Simulation summary

Calculations on B3AlP3As (Amm2) (at 3 GPa) with GFN1-xTB (tight binding) yield a volume of 14.3 Å³/atom.

Calculations on CaSnTe<sub>2</sub> (P4/mmm) with PBEsol yield a mean electron effective mass of 0.10 m_e.

With LAK, we obtain for HfTaW<sub>4</sub> (Cmmm) a density of states within about 0.2 eV of the Fermi level of 0.639 states/eV per atom.

With PBEsol, we obtain for chalcopyrite AgAlS<sub>2</sub> (I-42d) (+2.4% equibiaxial strain in (110), other strain components zero) a lowest optical phonon at the zone centre (negative if imaginary) of 40.66 cm⁻¹.

Calculations on Cs<sub>2</sub>Mg<sub>2</sub>PAs (P4mm) with HSE06 yield a theoretical smallest direct gap of 1.987 eV.

With Stillinger-Weber (force field), we obtain for Hg<sub>3</sub>Se<sub>2</sub>Te (P3m1) a shear modulus (Hill average) of 16.52 GPa, a Young's modulus (Hill average) of 44.40 GPa, an elastic constant C11 of 69.67 GPa, an elastic constant C12 of 37.33 GPa, an elastic constant C13 of 34.39 GPa and an elastic constant C33 of 75.52 GPa.

With r2SCAN, we obtain for TiTa<sub>2</sub>CN<sub>2</sub> (P-3m1) a phonon-limited resistivity at 300 K of 35.1 μΩ cm.

Calculations on Pb<sub>4</sub>SSe<sub>3</sub> (R-3m) with r2SCAN yield a lowest optical phonon at the zone centre (negative if imaginary) of 27.58 cm⁻¹.

As measured, Cu3SbSe4 (I-42m) has a volume of 22.59 Å³/atom (diffraction). With PBEsol, we obtain for famatinite-type Cu<sub>3</sub>SbSe<sub>4</sub> a volume of 22.1 Å³/atom.

Calculations on LaFBr<sub>2</sub> (P6<sub>3</sub>/mmc) with LDA yield a formation energy of -3.07 eV/atom.

With LDA, we obtain for Al<sub>2</sub>SiS (I-42d) a volume of 21.0 Å³/atom.

Calculations on Zr2CuAs3 (P-4m2) with r2SCAN yield a density of states within about 0.4 eV of the Fermi level of 0.388 states/eV per atom and a highest zone-centre vibration of the computed cell of 251.1 cm⁻¹.

Calculations on TiPtSTe<sub>3</sub> (Pm) with vdW-DF2 (remark: doubtful: it includes the strain energy of another functional's geometry) yield a formation energy of -0.47 eV/atom.

With PET-OMAD-S (machine-learned potential), we obtain for CdGaSbSe (R3m) a volume of 28.3 Å³/atom.

With HSE12s, we obtain for Ti<sub>2</sub>Co<sub>2</sub>Al (Immm) a density of states within about 0.2 eV of the Fermi level of 0.407 states/eV per atom.

With r2SCAN, we obtain for L12 NbRu<sub>3</sub> (uniaxially strained by +2% along [001], zero transverse strain) (remark: without LO-TO splitting) a highest zone-center phonon frequency of 190 cm-1.

With r2SCAN, we obtain for NiCN<sub>2</sub> (R-3m) (under biaxial strain of -4.5% in the (0001) plane) a theoretical band gap of 1.25 eV.

Calculations on Pt<sub>5</sub>Si (P-1) with HSE12s yield a volume of 14.9 Å³/atom.

Calculations on Hf<sub>2</sub>TiPt<sub>9</sub> (P-3m1) (-2.25% equibiaxial strain in (0001), other strain components zero) with PBEsol yield a density of states within about 0.4 eV of the Fermi level of 0.422 states/eV per atom, an energy relative to the unstrained cell of 33.02 meV/atom and a mean in-plane stress, positive in tension of -16.18 GPa.

With PBE0, we obtain for SiSSe (Cc) a theoretical band gap of 4.50 eV.

With TASK, we obtain for Cu<sub>2</sub>GaAlTe<sub>4</sub> (I-42m) a hole mass (harmonic mean over directions) of 0.277 m_e.

With r2SCAN-L, we obtain for AgPd2Pt5 (Amm2) a density of states within about 0.4 eV of the Fermi level of 1.410 states/eV per atom and an energy of mixing from Ag3Pt5 and Pd3Pt5 in the Amm2 structure of -6.108 meV/atom.

With PBEsol, we obtain for GeNi<sub>3</sub>Si<sub>2</sub> (P4mm) a density of states within about 0.2 eV of the Fermi level of 0.549 states/eV per atom, an elastic constant C11 of 214.5 GPa, an elastic constant C12 of 96.99 GPa, an elastic constant C13 of 135.4 GPa, an elastic constant C33 of 316.5 GPa and an elastic constant C44 of -5.91 GPa.

With PET-OMat-S (machine-learned potential), we obtain for HgZn<sub>2</sub>CdSSe<sub>3</sub> (Cm) (+1.5% equibiaxial strain in (001), other strain components zero) a lowest optical phonon at the zone centre (negative if imaginary) of 29.15 cm⁻¹.